Simulation summary

Compound, Space group, Functional, Mean atomic volume [Å^3/atom], expt.
CuNiMnO4 (copper nickel manganese oxide), #95, r2SCAN+U, 10.1, -
Sr2Zn3Ge, Pmm2, r²SCAN, 25.0, -
Nb5Se8, C2/m, r2SCAN+rVV10, 20.8, -
half-Heusler TiCoSb, -, r²SCAN, 16.7, -
Nb2Co, I4/mcm, r²SCAN, 15.4, -
chalcopyrite CuAlS2, -, LDA, 17.6, volume 18.57 Å³/atom (diffraction)
Y2BeO4, Pnma, r²SCAN, 13.0, volume 12.98 Å³/atom (diffraction)
Sr3SbN, #194, r2SCAN+rVV10, 27.9, -
Sr4MoO6 (strontium molybdenum oxide), #167, r²SCAN, 15.1, -
InGaTe (indium gallium telluride), #156, HSE06, 28.1, -
DyPtSn, P-62m, r²SCAN, 21.5, -
DyFe2Al, P-3m1, r²SCAN, 16.7, -
Dy5Ru2Te2 (dysprosium ruthenium telluride), #63, r²SCAN, 25.7, -
TiSnO4 (titanium tin oxide), #35, r²SCAN, 11.3, -
V3B2 (vanadium boride), #127, r²SCAN, 9.8, volume 10.02 Å³/atom (diffraction)
La2Te (lanthanum telluride), #62, PBEsol, 32.4, -